DFT results

Formula & Symmetry & System & measured & Method & Remark & Result \\
\hline
Cd7CoCr22S40 & Cm & - & - & DFT-HSE06 & - & calculated least direct gap 1.45 eV \\
ZnHf2O5 & Cmcm & (001) facet & - & DFT-r2SCAN & - & surface energy 1.09 J/m² \\
Pd2PtCuHg2 & P4mm & (111) surface & - & DFT-r2SCAN & - & surface energy 1.18 J/m² \\
Y2NiSiO6 & Cmc21 & - & - & r2SCAN+U & - & net magnetic moment 0.00 μB per atom \\
La2NiCuAl6 & I4_1md & - & - & DFT-r2SCAN & - & volume 19.4 Å³ per atom \\
fluorite-type cobalt disilicide & Fm-3m & - & formation enthalpy -98.7 kJ/mol, or -0.341 eV/atom (powder, 298 K, Knudsen effusion mass spectrometry) & the RPA on formation and cohesion (on r2SCAN's orbitals) & from ferromagnetic hcp Co & formation energy by the RPA -0.32 eV per atom \\
MgBeSiO4 & Pc & - & - & evGW0 from r2SCAN & - & least direct gap by evGW0 8.98 eV \\
LaMnPd6 & Fm-3m & - & - & DFT-r2SCAN & - & shear modulus 44 GPa; Young's modulus 119 GPa \\
Sc7Zr2S11 & C2/m & - & - & r2SCAN+rVV10 & - & mean voltage with Li down to 0.05 V 0.29 V; capacity for Li down to 0.05 V 694 mAh/g; change of volume with Li down to 0.05 V 90 % \\
MoMnGa8 & Pm-3m & double counting: fixed, bands: pbesol, kelvin: 600 & - & PBEsol+DMFT at 600 K with a fixed double counting, paramagnetic & - & paramagnet's gap by DMFT 0.0 eV; mass enhancement by DMFT 1.39; electronic heat capacity coefficient γ by DMFT, per formula unit 12.2 mJ/(mol K²); lasting local moment by DMFT 0.46 μB; instantaneous local moment by DMFT 1.94 μB \\
YMn2Co & Pnma & - & - & DFT-r2SCAN & - & net magnetic moment 0.00 μB per atom \\
CoNi8 & I4/mmm & - & - & DFT-r2SCAN & - & formation energy -0.01 eV per atom \\